monoclinic titanium orthosilicate [C2/m], +3% strain along [010], no Poisson relaxation
functional: r2SCAN meta-GGA
directional harmonic mean hole mass ⟨1/mh*⟩⁻¹: 2.004 mₑ
E_strain: 9.860 meV/atom
σ_uniaxial (tensile > 0): 10.69 GPa

trigonal Sc5AlN6 [P31m]
functional: PET-OMAD-S (machine-learned potential)
volume per atom: 12.6 Å^3/atom

TiHf2NbO8 [Pmmm]
functional: GGA-PBEsol
largest on-site spin moment: 0.277 μ_B

tetragonal lead metastannate [P4mm]
functional: B3LYP
calculated band-gap energy: 2.98 eV
expt.: PbSnO3 (Fd-3m): band gap = 2.8 eV (powder, UV-vis diffuse reflectance)

orthorhombic MoSb2 [Pnnm], +0.8% (001) biaxial strain
functional: PET-OMat-S (machine-learned potential)
volume per atom: 24.8 Å^3/atom

orthorhombic dipalladium silicide [Pnma]
functional: SevenNet-0 (machine-learned potential)
remark: without LO-TO splitting
ω_max(Γ): 343 cm⁻¹

WS3 [P4/ncc]
functional: GGA-PBEsol
crystallographic density Dx: 4.830 g cm⁻³
⟨dNN⟩: 2.196 Å
length of lattice vector a: 5.794 Å
c lattice constant: 11.47 Å
average distance from the S site to its first coordination shell: 2.264 Å

half-Heusler LuAuSn
functional: r2SCAN meta-GGA
longitudinal wave speed cL in a polycrystal: 3.759 km/s
S-wave velocity of the polycrystalline material: 2.068 km/s
ΘD (elastic): 238.0 K

Ge3SiO8 [R-3]
functional: rigid-ion Morse (force field)
volume per atom: 8.7 Å^3/atom

CdMnTe2 [Cm]
functional: r2SCAN meta-GGA
largest on-site spin moment: 4.376 μ_B

trigonal GeSi2C3 [P3m1]
functional: GGA-PBEsol
calculated band-gap energy: 1.81 eV

Ruddlesden-Popper dibarium stannate [I4/mmm], -1.2% (001) biaxial strain
functional: vdW-DF-C09
frequency of the lowest Γ-point optical mode (negative values denote imaginary frequencies): 98.62 cm⁻¹